Calculated properties

1. SSeSi (space group P3m1): PET-OMat-S+D3(BJ) (machine-learned potential) elastic stiffness coefficient c<sub>44</sub> 7.05 GPa
2. Co<sub>2</sub>Fe<sub>3</sub>Pd (space group P4/mmm): PET-OMat-S (machine-learned potential) elastic stiffness coefficient c<sub>44</sub> 99.87 GPa, Poisson's ratio ν<sub>H</sub> in the Hill approximation 0.325, longitudinal wave speed c<sub>L</sub> in a polycrystal 5.477 km s⁻¹, polycrystalline transverse sound velocity 2.788 km s⁻¹, elastic-constant Debye temperature T<sub>D</sub> 403.2 K
3. In2PSb (space group P3m1): PET-OMAD-S (machine-learned potential) elastic stiffness coefficient c<sub>44</sub> 16.77 GPa, Poisson's ratio ν<sub>H</sub> in the Hill approximation 0.320, H<sub>V</sub> (empirical estimate) 3.088 GPa, longitudinal wave speed c<sub>L</sub> in a polycrystal 3.805 km s⁻¹, polycrystalline transverse sound velocity 1.958 km s⁻¹, elastic-constant Debye temperature T<sub>D</sub> 210.7 K
4. AsGaInSb (space group R3m): PBEsol elastic stiffness coefficient c<sub>44</sub> 24.70 GPa, Poisson's ratio ν<sub>H</sub> in the Hill approximation 0.274, H<sub>V</sub> (empirical estimate) 4.302 GPa, longitudinal wave speed c<sub>L</sub> in a polycrystal 4.049 km s⁻¹, polycrystalline transverse sound velocity 2.259 km s⁻¹, elastic-constant Debye temperature T<sub>D</sub> 245.6 K
5. AlB<sub>4</sub>NSb<sub>4</sub> (space group R3m): SevenNet-0 (machine-learned potential) elastic stiffness coefficient c<sub>44</sub> 29.11 GPa, Poisson's ratio ν<sub>H</sub> in the Hill approximation 0.334, longitudinal wave speed c<sub>L</sub> in a polycrystal 4.795 km s⁻¹, polycrystalline transverse sound velocity 2.395 km s⁻¹, elastic-constant Debye temperature T<sub>D</sub> 311.5 K
6. rock-salt hafnium mononitride: PBE elastic stiffness coefficient c<sub>44</sub> 119.0 GPa, Poisson's ratio ν<sub>H</sub> in the Hill approximation 0.256, longitudinal wave speed c<sub>L</sub> in a polycrystal 5.908 km s⁻¹, polycrystalline transverse sound velocity 3.384 km s⁻¹, elastic-constant Debye temperature T<sub>D</sub> 492.6 K; vs experiment: C44 = 150 GPa (295 K, neutron scattering), Poisson's ratio = 0.25 (cubic), Debye temperature = 291 K (NaCl type, 298 K, diffraction, X-ray Debye-Waller factors)
7. MgGeN2 (space group P3m1): PET-OMat-S (machine-learned potential) elastic stiffness coefficient c<sub>44</sub> 57.31 GPa, Poisson's ratio ν<sub>H</sub> in the Hill approximation 0.262, longitudinal wave speed c<sub>L</sub> in a polycrystal 7.232 km s⁻¹, polycrystalline transverse sound velocity 4.107 km s⁻¹, elastic-constant Debye temperature T<sub>D</sub> 588.3 K
8. ordered Ta<sub>0.5</sub>Nb<sub>0.5</sub>C (space group P-6): PET-OMAD-S (machine-learned potential) elastic stiffness coefficient c<sub>44</sub> 125.1 GPa
9. N<sub>8</sub>Si<sub>3</sub>Zr<sub>3</sub> (space group R3): MACE-MPA-0 (machine-learned potential) elastic stiffness coefficient c<sub>44</sub> 57.09 GPa, Poisson's ratio ν<sub>H</sub> in the Hill approximation 0.282, longitudinal wave speed c<sub>L</sub> in a polycrystal 6.787 km s⁻¹, polycrystalline transverse sound velocity 3.742 km s⁻¹, elastic-constant Debye temperature T<sub>D</sub> 543.5 K
10. Cd<sub>4</sub>Hg<sub>3</sub>SeTe<sub>6</sub> (space group R3m): PET-MAD-S 1.6 (machine-learned potential) elastic stiffness coefficient c<sub>44</sub> 9.61 GPa
11. Fe2Mn (space group P-3m1): MEAM (force field) (remark: not the ground state) elastic stiffness coefficient c<sub>44</sub> 31.46 GPa
12. GaAlSbBi (space group P3m1): PET-OMat-S (machine-learned potential) elastic stiffness coefficient c<sub>44</sub> 20.15 GPa, Poisson's ratio ν<sub>H</sub> in the Hill approximation 0.257, longitudinal wave speed c<sub>L</sub> in a polycrystal 3.584 km s⁻¹, polycrystalline transverse sound velocity 2.050 km s⁻¹, elastic-constant Debye temperature T<sub>D</sub> 213.8 K
13. AlCu2InO4 (space group P-3m1): MACE-MPA-0 (machine-learned potential) elastic stiffness coefficient c<sub>44</sub> 23.80 GPa, Poisson's ratio ν<sub>H</sub> in the Hill approximation 0.352, longitudinal wave speed c<sub>L</sub> in a polycrystal 5.763 km s⁻¹, polycrystalline transverse sound velocity 2.755 km s⁻¹, elastic-constant Debye temperature T<sub>D</sub> 399.9 K
14. InGa2Sb3 (space group P63mc): PET-OMat-S (machine-learned potential) elastic stiffness coefficient c<sub>44</sub> 19.45 GPa, Poisson's ratio ν<sub>H</sub> in the Hill approximation 0.263, H<sub>V</sub> (empirical estimate) 3.412 GPa, longitudinal wave speed c<sub>L</sub> in a polycrystal 3.635 km s⁻¹, polycrystalline transverse sound velocity 2.061 km s⁻¹, elastic-constant Debye temperature T<sub>D</sub> 214.4 K
15. NaTlF4 (space group R-3m): PET-MAD-S 1.6 (machine-learned potential) elastic stiffness coefficient c<sub>44</sub> 29.42 GPa, Poisson's ratio ν<sub>H</sub> in the Hill approximation 0.333, longitudinal wave speed c<sub>L</sub> in a polycrystal 3.938 km s⁻¹, polycrystalline transverse sound velocity 1.973 km s⁻¹, elastic-constant Debye temperature T<sub>D</sub> 277.1 K
16. GeSSe (space group P3m1): LDA elastic stiffness coefficient c<sub>44</sub> 11.31 GPa, Poisson's ratio ν<sub>H</sub> in the Hill approximation 0.279
17. Ir2P (space group Fm-3m): PBEsol elastic stiffness coefficient c<sub>44</sub> 54.39 GPa, Poisson's ratio ν<sub>H</sub> in the Hill approximation 0.347, longitudinal wave speed c<sub>L</sub> in a polycrystal 5.249 km s⁻¹, polycrystalline transverse sound velocity 2.538 km s⁻¹, elastic-constant Debye temperature T<sub>D</sub> 350.9 K
18. NiRuSi<sub>4</sub> (space group R-3m): PET-OMat-S (machine-learned potential) elastic stiffness coefficient c<sub>44</sub> 36.75 GPa
19. BeF<sub>4</sub>NaRb (space group P6<sub>3</sub>): SevenNet-0 (machine-learned potential) elastic stiffness coefficient c<sub>44</sub> 12.26 GPa, Poisson's ratio ν<sub>H</sub> in the Hill approximation 0.312, longitudinal wave speed c<sub>L</sub> in a polycrystal 3.696 km s⁻¹, polycrystalline transverse sound velocity 1.931 km s⁻¹, elastic-constant Debye temperature T<sub>D</sub> 249.5 K
20. AlNi<sub>2</sub>Tl (space group P4/mmm): MACE-MPA-0 (machine-learned potential) elastic stiffness coefficient c<sub>44</sub> 69.23 GPa, Poisson's ratio ν<sub>H</sub> in the Hill approximation 0.355, longitudinal wave speed c<sub>L</sub> in a polycrystal 4.261 km s⁻¹, polycrystalline transverse sound velocity 2.018 km s⁻¹, elastic-constant Debye temperature T<sub>D</sub> 277.2 K
21. β′-AgZn: PBE elastic stiffness coefficient c<sub>44</sub> 54.65 GPa, Poisson's ratio ν<sub>H</sub> in the Hill approximation 0.386; vs experiment: C44 = 54.8 GPa (ultrasonic pulse-echo data of Matsuo 1980)
22. Al<sub>3</sub>As<sub>2</sub>P (space group P3m1): GFN1-xTB (tight binding) elastic stiffness coefficient c<sub>44</sub> 26.41 GPa, Poisson's ratio ν<sub>H</sub> in the Hill approximation 0.303, H<sub>V</sub> (empirical estimate) 4.689 GPa, longitudinal wave speed c<sub>L</sub> in a polycrystal 5.708 km s⁻¹, polycrystalline transverse sound velocity 3.037 km s⁻¹, elastic-constant Debye temperature T<sub>D</sub> 363.2 K
23. wurtzite beryllium telluride: MACE-MPA-0 (machine-learned potential) elastic stiffness coefficient c<sub>44</sub> 29.77 GPa
24. NiPtCoSi6 (space group P3m1, no. 156): MACE-MPA-0 (machine-learned potential) elastic stiffness coefficient c<sub>44</sub> 35.72 GPa, Poisson's ratio ν<sub>H</sub> in the Hill approximation 0.390, longitudinal wave speed c<sub>L</sub> in a polycrystal 5.850 km s⁻¹, polycrystalline transverse sound velocity 2.486 km s⁻¹, elastic-constant Debye temperature T<sub>D</sub> 345.2 K